Calculated properties

NaEuCd2 in P4/mmm by DFT-PBE => crystallographic density D_x 5.802 g/cm3, mean nearest-neighbor separation 3.306 Å, a 3.861 Å, lattice parameter c 7.677 Å, average Cd-site bond length (14 nearest neighbors) 3.559 Å
CuGaBr4 in #12, +1% uniaxial strain along [010] by DFT (LDA) => volume 22.7 Å^3/atom
Hf3Mo3C2N4 in #164, at 20 GPa by DFT-r2SCAN => volume strain ε_V -6.234 %
Ba3HfZr2O9 in #65 by SevenNet-0 (machine-learned potential) => bulk elastic modulus 155 GPa
6H-silicon carbide by PBE+D3 => bulk elastic modulus 219 GPa [measured: bulk modulus 226 GPa (6H polytype, single crystal, 300 K, single-crystal XRD in diamond anvil cell)]
PdPt3Si4 in Amm2, -1% uniaxial strain along [010] by DFT-PBEsol => volume 14.2 Å^3/atom
PbSi7C8 in #156 by SevenNet-0 (machine-learned potential) => elastic modulus C44 89.60 GPa, Poisson's ratio (Voigt–Reuss–Hill average) 0.257, longitudinal wave velocity of the polycrystalline aggregate 8.264 km/s, shear sound speed (polycrystalline) 4.726 km/s, elastic-constant Debye temperature T_D 695.5 K
Mg2CdBiCl3 in #123 by DFT-PBE => bulk elastic modulus 40 GPa
Zr2S3Te in #156 by PBE+D3(BJ) => volume 23.3 Å^3/atom
rock-salt calcium sulfide, at 1 GPa by DFT (LDA) => computed bandgap 2.13 eV [measured: CaS (Fm-3m) at ambient pressure: band gap 4.4 eV (indirect)]
TiMoCo2Si2 in P21/m by DFT-PBEsol (remark: doubtful: it includes the strain energy of another functional's geometry) => enthalpy of formation -0.73 eV per atom
YAl3N4 in C2/m by DFT-PBEsol => crystallographic density D_x 3.964 g/cm3, mean nearest-neighbor separation 1.919 Å, a 11.12 Å, length of lattice vector b 3.368 Å, lattice parameter c 11.01 Å, conventional-cell β 113.5 degrees
In3P2As in #156 by GFN1-xTB (tight binding) => polycrystalline shear modulus in the Voigt-Reuss-Hill approximation 20.19 GPa, E_Hill 54.68 GPa, elastic modulus C11 92.99 GPa, elastic modulus C12 50.34 GPa, elastic modulus C13 43.07 GPa, elastic modulus C33 102.2 GPa
FeCoPdCu in #47 by DFT-PBEsol => density of states N(E) averaged over approximately E_F ± 0.2 eV 0.814 states/eV per atom, average electron speed at the Fermi level 3.007 10⁵ m/s, spin polarization P close to the Fermi level -64.46 %, max. atomic spin moment m_s 2.885 μB
Cd2HgF6 in #15 by SevenNet-0+D3(BJ) (machine-learned potential) => bulk elastic modulus 85 GPa
Ti3Nb3C4 in #164, at 5 GPa by DFT-r2SCAN => a 3.078 Å, lattice parameter c 15.24 Å, crystallographic density D_x 6.247 g/cm3, mean nearest-neighbor separation 2.124 Å, min. Ti–1NN distance 2.066 Å, largest Ti–ligand distance in the first coordination shell 2.193 Å